{"compound": "CsTlTe₅", "space_group": "Cmcm, No. 63", "method": "r2SCAN+rVV10", "volume [Å³/atom]": 38.2}
{"compound": "ScHfSb", "space_group": "I4/mmm", "method": "r²SCAN", "bulk modulus [GPa]": 94}
{"compound": "Ho₃S₄ (201)", "space_group": "Cmmm, No. 65", "method": "r²SCAN", "work function [eV]": 3.14}
{"compound": "hafnon (hafnium silicate)", "method": "Boltzmann equation in the hybrid HSE06", "ratio of the best direction's lattice thermal conductivity to the worst's at 300 K by the Boltzmann equation in HSE06": 1.18, "lattice thermal conductivity in its worst direction at 300 K by the Boltzmann equation in HSE06 [W/(m K)]": 18.83, "mean width of the phonons, as a share of their frequency, at 300 K by the Boltzmann equation in HSE06 [%]": 1.00, "mean lattice thermal conductivity at 300 K by the Boltzmann equation in HSE06 [W/(m K)]": 19.96, "mean lattice thermal conductivity in HSE06 at 300 K in grains of 20 nm [W/(m K)]": 5.99, "observed": "thermal conductivity 11 W/(m K) (polycrystal, 295 K)"}
{"compound": "Fe₃Zn₅ (111)", "space_group": "Cmmm, No. 65", "method": "r²SCAN", "surface energy [J/m2]": 1.63}
{"compound": "AgZnGaTe₃", "space_group": "Cm, No. 8", "method": "HSE06 with spin-orbit coupling where it matters, over all directions", "mean electron effective mass [m_e]": 0.11}
{"compound": "Hf₂Ga₃", "space_group": "I4/mmm, No. 139", "method": "r²SCAN", "net magnetic moment [μB/atom]": 0.00}
{"compound": "Y₃PdO", "space_group": "Cmcm, No. 63", "method": "r²SCAN", "density [g/cm³]": 6.22, "energy above competing phases [meV/atom]": 59, "cohesive energy [eV/atom]": 5.47, "states at Fermi level [per eV per atom]": 0.73}
{"compound": "Ni₂In₃", "space_group": "P3̄m1, No. 164", "method": "anisotropic Eliashberg theory in r2SCAN", "superconducting temperature by anisotropic Eliashberg theory in r2SCAN, with any correction for spin-orbit coupling [K]": 0.0}
{"compound": "Sc2BiAs", "space_group": "P63/mmc", "method": "r2SCAN+rVV10", "ratio of the second-greatest to the greatest of the three principal plasma energies": 1, "share of sunlight that a flat surface absorbs [%]": 56, "transmittance of daylight through a film 10 nm thick [%]": 27, "plasmonic quality −ε1/ε2 at 1064 nm": 0.00, "reflectance at 1064 nm [%]": 48, "contrast of the reflectance between polarisations at 1064 nm [points]": 1}
{"compound": "half-Heusler NbRuSb", "method": "an optimally tuned hybrid (PBE-based)", "tuned share of exact exchange at short range [%]": 4.0, "spread of the Wannier function that it's tuned on [Å²]": 3.12}
{"compound": "AgGaAl₂As₂Te₂", "space_group": "P4̄m2, No. 115", "system": "carriers: electrons", "method": "PBEsol, with HSE06's band energies", "electron mobility from full matrix elements, along the best axis [cm²/(V s)]": 2100, "electron mobility in the basal plane, where the crystal is tetragonal, trigonal or hexagonal [cm²/(V s)]": 2100, "electron mobility along c, where the crystal is tetragonal, trigonal or hexagonal [cm²/(V s)]": 1600, "weighted electron mobility [cm²/(V s)]": 96, "momentum relaxation time of electrons [fs]": 160, "size of the Seebeck coefficient with 10¹⁸ electrons per cm³, by that model [μV/K]": 210}
{"compound": "CuMgInTe3", "space_group": "C2221", "method": "r2SCAN+rVV10", "net magnetic moment [μB/atom]": 0.00}
{"compound": "BaHf(PO₄)₂", "space_group": "C2/m, No. 12", "method": "HSE06", "computed least direct gap [eV]": 6.92, "computed band gap with spin-orbit coupling [eV]": 6.82}
{"compound": "AgTaWO₆", "space_group": "R3, No. 146", "method": "HSE06", "computed band gap [eV]": 2.98}
{"compound": "Mg₂Ni₂Ge", "space_group": "Immm, No. 71", "method": "G0W0@r2SCAN", "lifetime of electrons at 2 eV by G0W0 [fs]": 6.8, "inelastic mean free path of electrons at 2 eV by G0W0 [nm]": 6.3, "inelastic mean free path of electrons at 5 eV by G0W0 [nm]": 2.0, "lifetime of holes at 2 eV by G0W0 [fs]": 4.0, "inelastic mean free path of holes at 2 eV by G0W0 [nm]": 0.5}
{"compound": "Hf₂Ge (103)", "space_group": "I4/mcm, No. 140", "method": "r²SCAN", "surface energy [J/m2]": 2.27}
{"compound": "Mn₃Ni₅", "space_group": "Cmmm, No. 65", "method": "r²SCAN", "ratio of the second-greatest to the greatest of the three principal plasma energies": 0.99, "share of sunlight that a flat surface absorbs [%]": 37, "transmittance of daylight through a film 10 nm thick [%]": 11, "plasmonic quality −ε1/ε2 at 633 nm": 0.00, "reflectance at 633 nm [%]": 65, "contrast of the reflectance between polarisations at 633 nm [points]": 3}
{"compound": "Sc₆TeSe₂ (104̄)", "space_group": "P2₁/c, No. 14", "method": "r²SCAN", "surface energy [J/m2]": 0.78}
{"compound": "Ag2InAlSe4", "space_group": "I-4", "method": "strained cells' levels (r2SCAN, without spin-orbit coupling)", "holes' deformation potential [eV]": 2.0}
{"compound": "CuHg2BS4", "space_group": "I-4", "method": "r²SCAN", "lattice thermal conductivity along a at 300 K by the Boltzmann equation in r2SCAN [W/(m K)]": 0.87, "lattice thermal conductivity along b at 300 K by the Boltzmann equation in r2SCAN [W/(m K)]": 0.87, "lattice thermal conductivity along c at 300 K by the Boltzmann equation in r2SCAN [W/(m K)]": 0.60, "free path beyond which half of the heat is carried at 300 K by the Boltzmann equation in r2SCAN [nm]": 18.3, "mean lattice thermal conductivity with one isotope of each element at 300 K by the Boltzmann equation in r2SCAN [W/(m K)]": 0.79, "share of the heat-carrying phonons' scattering that is by four-phonon collisions at 300 K by the Boltzmann equation in r2SCAN [%]": 29.0}
{"compound": "YAM (YAM)", "system": "(201̄) surface", "method": "r²SCAN", "surface energy [J/m2]": 1.34}
{"compound": "ilmenite-type magnesium metastannate", "method": "r²SCAN", "shear modulus [GPa]": 85, "Young's modulus [GPa]": 216}
{"compound": "MgCd₂Se₂S", "space_group": "Cmc2₁, No. 36", "method": "AMSET without the carriers' screening of phonons (r2SCAN's bands fitted to HSE06's, with spin-orbit coupling)", "share of polar phonons in the pure crystal's scattering of electrons at 900 K [%]": 96, "ratio of the best axis's peak power factor with electrons at 900 K by AMSET to the worst axis's at that doping": 1.1, "peak power factor with electrons at 900 K by AMSET along the best axis [μW/(cm K²)]": 4.1, "conductivity with 10¹⁹ electrons per cm³ at 900 K by AMSET [S/cm]": 61, "mobility with 10¹⁹ electrons per cm³ at 900 K by AMSET [cm²/(V s)]": 38}